Computed values

* Nb2BeBP (Pmm2, no. 25): r2SCAN volume 12.5 Å³ per atom
* Ti5SiSb2 (I4/mcm, no. 140): r2SCAN+rVV10 volume 17.1 Å³ per atom
* Li8BaAl intermetallic (R-3m, no. 166): r2SCAN volume 24.5 Å³ per atom
* NaAl2Ge2 (P-3m1): r2SCAN volume 22.1 Å³ per atom
* RbNa2Nb3O9 (rubidium sodium niobium oxide) (P6mm, no. 183): r2SCAN+rVV10 volume 14.1 Å³ per atom
* Nb2CCl2 MXene (P-3m1, no. 164): r2SCAN+rVV10 volume 16.6 Å³ per atom
* CsInSe2 (cesium indium selenide) (I4/mcm, no. 140): r2SCAN+rVV10 volume 32.7 Å³ per atom
* rock-salt YbS (Fm-3m): r2SCAN+rVV10 volume 21.1 Å³ per atom; vs expt.: volume = 22.87 Å³/atom (diffraction)
* Li5VSi2O9 (P1): r2SCAN volume 10.8 Å³ per atom
* CsAuH3 (cesium gold hydride) (I4/mmm, no. 139): r2SCAN+rVV10 volume 17.8 Å³ per atom
* HfN (hafnium nitride) (P63/mmc, no. 194): r2SCAN volume 11.6 Å³ per atom; vs expt.: HfN (Fm-3m): volume = 11.53 Å³/atom (diffraction)
* AgCd(NO2)3 (R3, no. 146): r2SCAN volume 15.1 Å³ per atom
* MgGeTe2 (R-3m, no. 166): r2SCAN+rVV10 volume 26.5 Å³ per atom
* Cu2Si3P5 (Cm, no. 8): r2SCAN volume 17.7 Å³ per atom
* NaSrAu2Sb2 (sodium strontium gold antimonide) (P-3m1, no. 164): r2SCAN+rVV10 volume 26.7 Å³ per atom
* NbSe2Br2 (P-1, no. 2): vdW-DF-cx volume 25.6 Å³ per atom; vs expt.: volume = 26.08 Å³/atom (diffraction)
* In2Ga3Se3 (P-3): r2SCAN+rVV10 volume 25.8 Å³ per atom
* hexagonal BaH2 (P63/mmc, no. 194): HSE06+D3 volume 18.3 Å³ per atom; vs expt.: BaH2 (Pnma): volume = 18.54 Å³/atom (diffraction)
* ScTaN2 (scandium tantalum nitride) (P63/mmc, no. 194): r2SCAN volume 10.7 Å³ per atom
* VMnCo3Sn intermetallic (P-3m1, no. 164): r2SCAN volume 12.9 Å³ per atom
* Sb2O3 (P42/nmc): r2SCAN+rVV10 volume 15.8 Å³ per atom; vs expt.: Sb2O3 (Fd-3m): volume = 17.34 Å³/atom (diffraction)
* Li3Zn3PS3 (Cmc21, no. 36): HSE06 volume 17.5 Å³ per atom
* LiSnSb2 (lithium tin antimonide) (P4/mmm, no. 123): r2SCAN+rVV10 volume 24.9 Å³ per atom
* PbP (lead phosphide) (R3m, no. 160): r2SCAN volume 29.9 Å³ per atom